{"compound": "H2LaMgP", "space_group": "P4mm", "method": "r2SCAN meta-GGA", "Mg quadrupolar coupling magnitude [MHz]": 5.85, "position of the highest-frequency peak in the magnesium NQR spectrum [MHz]": 1.76, "EFG tensor eigenvalue Vzz for P [×10²¹ V/m²]": 2.84, "EFG asymmetry parameter η at the P site": 0.00, "EFG tensor eigenvalue Vzz for H [×10²¹ V/m²]": 0.32, "EFG asymmetry parameter η at the H site": 0.39}
{"compound": "BO9Sm3W", "space_group": "P63", "method": "r2SCAN meta-GGA", "density of states effective mass for electrons [m₀]": 3.2, "300 K effective density of conduction-band states NC [per cm³]": 1.4e+20, "energy separation between the two lowest conduction bands [eV]": 0.17, "hole mass [m₀]": 4.1, "density of states effective mass of holes [m₀]": 8.0, "Nv at 300 K [per cm³]": 5.7e+20}
{"compound": "La8S3SeTe4", "space_group": "R-3m", "method": "r²SCAN+rVV10", "N(EF) with SOC [per eV per atom]": 0.32}
{"compound": "La4AlSn8", "space_group": "Pmm2", "method": "r2SCAN meta-GGA", "N(EF) with SOC [per eV per atom]": 0.35}
{"compound": "Sc2Pd4GaAl", "space_group": "P-3m1", "method": "r2SCAN meta-GGA", "avg. Bader vol. (Sc) [Å3]": 11.1, "avg. Bader vol. (Pd) [Å3]": 22.3, "avg. Bader vol. (Ga) [Å3]": 15.3, "avg. Bader vol. (Al) [Å3]": 9.1}
{"compound": "Al6Ba2CuPd", "space_group": "R-3m", "method": "r2SCAN meta-GGA", "CIE L*": 80, "colour parameter a*": -2, "CIELAB b* (+ yellow, − blue)": 0.00, "C*": 2}
{"compound": "Cl5Nb", "space_group": "P21/c", "method": "r²SCAN+rVV10", "volume per atom [Å3/atom]": 26.1, "experimental value": "volume = 26.72 Å³/atom (diffraction)"}
{"compound": "BCoMg", "space_group": "P4/nmm", "method": "r2SCAN meta-GGA", "Co quadrupolar coupling magnitude [MHz]": 22.9, "position of the highest-frequency peak in the cobalt NQR spectrum [MHz]": 4.92, "EFG tensor eigenvalue Vzz for B [×10²¹ V/m²]": 0.70, "EFG asymmetry parameter η at the B site": 0.00, "B quadrupolar coupling magnitude [MHz]": 0.692, "position of the highest-frequency peak in the boron NQR spectrum [MHz]": 0.346}
{"compound": "F6Fr3Ir", "space_group": "C2/m", "method": "r2SCAN meta-GGA", "density of states effective mass for electrons [m₀]": 0.39, "300 K effective density of conduction-band states NC [per cm³]": 6.1e+18, "energy separation between the two lowest conduction bands [eV]": 0.16, "density of states effective mass of holes [m₀]": 33, "Nv at 300 K [per cm³]": 4.7e+21, "energy separation between the two highest valence bands [eV]": 0.00}
{"compound": "La2SbO2", "space_group": "I4/mmm", "method": "r2SCAN meta-GGA", "CIE L*": 42, "colour parameter a*": 28, "CIELAB b* (+ yellow, − blue)": -12, "C*": 31}
{"compound": "BIr6Y2", "space_group": "Fm-3m", "method": "r2SCAN meta-GGA", "Im ε_inter at ħω = 0.5 eV": 35, "Im ε_inter at ħω = 0.75 eV": 41, "Im ε_inter at ħω = 1 eV": 38, "Im ε_inter at ħω = 1.25 eV": 31, "Im ε_inter at ħω = 1.5 eV": 18, "Im ε_inter at ħω = 2 eV": 15}
{"compound": "Ta5Nb4Pd2", "space_group": "C2/m", "method": "r2SCAN meta-GGA", "DOS at EF [per eV per atom]": 0.74}
{"compound": "Ga5MgO8", "space_group": "F-43m", "method": "r2SCAN meta-GGA", "DOS at EF [per eV per atom]": 0.088}
{"compound": "Ca5AsN5", "space_group": "Pbcm", "method": "r2SCAN meta-GGA", "number of electrons in occupied 4s states per As atom": 1.1, "occupied As 4s band centre relative to the VBM [eV]": -13.06, "number of electrons in occupied 4p states per As atom": 1.4, "occupied As 4p band centre relative to the VBM [eV]": -4.07, "number of electrons in occupied 2p states per N atom": 4.7, "occupied N 2p band centre relative to the VBM [eV]": -1.42}
{"compound": "Au4MnPd15", "space_group": "P4/mmm", "method": "r2SCAN meta-GGA", "local magnetic moment on Mn [Bohr magnetons]": 4.18}
{"compound": "AuBr8Cu2", "space_group": "C2/m", "method": "r²SCAN+U+rVV10", "formation energy per atom [eV/atom]": -0.20}